Simulation summary

1. monoclinic HfSSe (space group C2/m): PBE+D3(BJ) cell volume per atom 23.1 Å^3/atom
2. antifluorite magnesium germanide (space group Fm-3m): PET-OMat-S (machine-learned potential) cell volume per atom 22.0 Å^3/atom
3. monoclinic silver (space group C2/m): PET-OMat-S (machine-learned potential) cell volume per atom 17.9 Å^3/atom [measured: Ag (Fm-3m): volume = 17.06 Å³/atom (diffraction)]
4. AuIn2 (space group Fm-3m): SCAN cell volume per atom 22.7 Å^3/atom [measured: volume = 22.91 Å³/atom (diffraction)]
5. CuPt-ordered GaP0.5As0.5 (space group R3m), biaxially strained by -0.75% in the (11-20) plane: PET-OMat-S (machine-learned potential) cell volume per atom 22.1 Å^3/atom
6. monoclinic GeSi3Ti3Zr (space group Pm), biaxially strained by +1.2% in the (001) plane: DFT-PBEsol cell volume per atom 15.7 Å^3/atom
7. PdNi3Ge2Si2 (space group Pm): SevenNet-l3i5 (machine-learned potential) cell volume per atom 13.7 Å^3/atom
8. monoclinic AgCu4Pt (space group Pm): SevenNet-l3i5 (machine-learned potential) cell volume per atom 13.5 Å^3/atom
9. tetragonal PZT 50/50 (space group P4/mmm): MACE-MPA-0+D3(BJ) (machine-learned potential) cell volume per atom 13.5 Å^3/atom
10. cubic copper(I) chloride (space group Fm-3m): DFT-r2SCAN cell volume per atom 16.5 Å^3/atom [measured: CuCl (P63mc): volume = 21.25 Å³/atom (diffraction)]
11. coloradoite (mercury telluride): DFT-PBE cell volume per atom 36.7 Å^3/atom [measured: volume = 34.01 Å³/atom (diffraction)]
12. monoclinic LaLuO6Y2 (space group Pm), uniaxial strain ∥ [010]: -1%: DFT-PBEsol cell volume per atom 13.8 Å^3/atom
13. beta-CuPd, biaxially strained by -2% in the (001) plane: DFT-PBEsol cell volume per atom 12.9 Å^3/atom [measured: unstrained CuPd (Pm-3m): volume = 13.34 Å³/atom (diffraction)]
14. rhombohedral ordered Cd0.6Zn0.4Se (space group R3m), biaxially strained by +0.5% in the (11-20) plane: DFT-r2SCAN cell volume per atom 26.5 Å^3/atom
15. rhombohedral NSeZr2 (space group R-3m): SevenNet-0 (machine-learned potential) cell volume per atom 16.3 Å^3/atom
16. monoclinic SSeTeZn3 (space group Cm), uniaxial strain ∥ [010]: -0.8%: revPBE+D3(BJ) cell volume per atom 23.5 Å^3/atom
17. tetragonal FeNiO2 (space group P4/mmm): PET-OMat-S (machine-learned potential) cell volume per atom 10.0 Å^3/atom
18. orthorhombic Mo3S8Sn (space group Pmm2): GFN1-xTB (tight binding) (remark: doubtful: it relaxed to a cell whose proportions differ from the given one's by over 8%) cell volume per atom 18.1 Å^3/atom
19. orthorhombic ordered Sn0.375Ge0.375Si0.25 (space group Pmm2), uniaxial strain ∥ [010]: +1%: DFT-PBEsol cell volume per atom 26.4 Å^3/atom
20. trigonal FeMnNi (space group P3m1), uniaxial strain ∥ [0001]: -1.5%: optB88-vdW cell volume per atom 10.4 Å^3/atom
21. rhombohedral IrRuSi4 (space group R-3m), biaxially strained by +0.5% in the (0001) plane: PET-MAD-S 1.6 (machine-learned potential) (remark: doubtful: it relaxed to a cell whose proportions differ from the given one's by over 8%) cell volume per atom 15.3 Å^3/atom
22. VTiSi2 (space group Pmmm): DFT-PBEsol cell volume per atom 13.4 Å^3/atom
23. rhombohedral Al4CuPt3 (space group R3): MACE-MPA-0 (machine-learned potential) cell volume per atom 14.4 Å^3/atom
24. rhombohedral O3TiV (space group R3c): SevenNet-0 (machine-learned potential) cell volume per atom 10.9 Å^3/atom
25. orthorhombic CdCsSe3Y (space group Cmcm): AM05 cell volume per atom 31.7 Å^3/atom [measured: volume = 30.91 Å³/atom (153 K, diffraction)]
26. MgPtMnO4 (space group Imma), spins ferromagnetic: DFT-PBEsol cell volume per atom 11.5 Å^3/atom
27. hexagonal Al5Lu (space group P6/mmm): MACE-MPA-0 (machine-learned potential) cell volume per atom 18.9 Å^3/atom
28. Zr2N2O (space group C2/m): DFT-PBEsol cell volume per atom 12.0 Å^3/atom
29. cubic AlW3 (space group Fm-3m): RPBE cell volume per atom 15.8 Å^3/atom
30. orthorhombic AgCuNiSn (space group Pmn21): DFT (LDA) cell volume per atom 14.3 Å^3/atom
31. trigonal S5SeSn2Ti (space group P3m1), uniaxial strain ∥ [0001]: +2.25%: DFT (LDA) cell volume per atom 21.5 Å^3/atom
32. TiP-type zirconium monoarsenide (space group P63/mmc): DFT (LDA) cell volume per atom 19.6 Å^3/atom [measured: volume = 20.16 Å³/atom (diffraction)]